Computed values

According to DFT-PBEsol, ordered Li2S0.5Se0.5 (R-3m) has a formation energy per atom of -1.31 eV atom⁻¹.
At the MS0 level, 1T-ZrTe2 (P-3m1) (+4.5% uniaxial strain along [1-100]) shows an average DOS within approximately ±0.2 eV of the Fermi level of 0.213 states/eV per atom and a mean magnitude of the group velocity on the Fermi surface of 3.718 10⁵ m/s.
According to DFT-PBEsol, RbCdCl3 (rubidium cadmium trichloride) (P63/mmc) (+0.75% biaxial strain parallel to (10-10)) (remark: without LO-TO splitting) has an ω_max(Γ) of 256 cm^-1.
At the revTPSS level, HfScCu (P4/nmm) shows a calculated band gap E_g of 0.00 eV.
At the HSE06+BSE level, ZrSn2O6 (P-31m) shows a 589 nm refractive index with excitonic contributions included of 2.145.
At the DFT-HSE06 level, ThCr2Si2-type BaZn2P2 (remark: doubtful: it includes the strain energy of another functional's geometry) shows a formation energy per atom of -0.77 eV atom⁻¹.
According to r2SCAN+D3(BJ), tungstenite (tungsten(IV) sulfide) (P63/mmc) has an ω_max(Γ) of the simulation cell of 444.4 cm^-1.
According to DFT-PBEsol, Ba2SnPbO6 (C2/m) (remark: doubtful) has a m_h* (harmonic average over directions) of 1.608 mₑ.
According to TPSSh, ordered In0.25Ga0.75P0.25As0.75 (Amm2) has a calculated band gap E_g of 0.76 eV.
According to PET-OMat-S (machine-learned potential), SrCa2F6 (P-31m) (+1.6% biaxial strain parallel to (0001)) has a minimum optical phonon frequency ω_min at the Γ point (imaginary modes negative) of 87.64 cm^-1.
According to DFT (LDA), chalcopyrite magnesium silicon diphosphide (I-42d) has a calculated band gap E_g of 1.22 eV. When it is measured, the band gap is 2.2 eV.
According to DFT-HSE06, BaCoSO (P21/m) has a calculated band gap E_g of 3.19 eV. When BaCoSO (Cmcm) is measured, the band gap is 1.3 eV (single crystal, 295 K, optical conductivity from reflectance).